Computed values

tantalum monoxide [No. 221]; DFT (r2SCAN); volume per atom: 12.4 Å³ per atom; vs measured: TaO (Fm-3m): volume 10.81 Å³/atom (diffraction)
Mo2TaN3 [No. 12]; DFT (r2SCAN); calculated electronic band gap: 0.00 eV
Mn3CTe [No. 115]; DFT (r2SCAN); volume per atom: 15.5 Å³ per atom
SnMgSe [No. 129]; r2SCAN+rVV10; ΔE_f: -0.90 eV/atom
PdLa2Ge2 [No. 109]; DFT (r2SCAN); maximum local magnetic moment: 0.10 μ_B; magnetic polarization J: 0.02 T; absolute spin polarisation at the Fermi level: 14 %; energy change from FM to the most stable non-FM ordering: 20 meV per magnetic atom
MoPNSe3 [No. 2]; r2SCAN+rVV10; volume per atom: 20.0 Å³ per atom
Cu4PdO5 [P42/m]; r2SCAN, Reuss's bound at 300 K; Reuss bulk modulus K_R at 300 K (r2SCAN): 155.4 GPa
GaRh2Th2 [No. 71]; DFT (r2SCAN); ΔE_f: -0.89 eV/atom
Mg5Si [No. 11]; DFT (r2SCAN); net magnetization: 0.00 Bohr magnetons per atom
Rh3V5 [No. 115], double counting: fixed, bands: r2scan, kelvin: 600; r2SCAN+DMFT at 600 K with a fixed double counting, paramagnetic; DMFT spectral gap in the paramagnetic state: 0.0 eV; effective mass enhancement from dynamical mean-field theory: 1.26; γ per formula unit (DMFT): 32.9 mJ/(mol K²); largest long-time local moment (z component, paramagnetic DMFT): 0.24 μ_B; maximum instantaneous local moment along a single axis (DMFT): 1.85 μ_B
ZrZnGeO5 [No. 55]; r2SCAN+U; ΔE_f: -2.53 eV/atom
IrAlMgLiO6 [No. 5]; DFT (r2SCAN); ρ: 5.26 g/cm³; decomposition energy (negative if stable): 152 meV atom⁻¹; cohesive energy: 5.05 eV/atom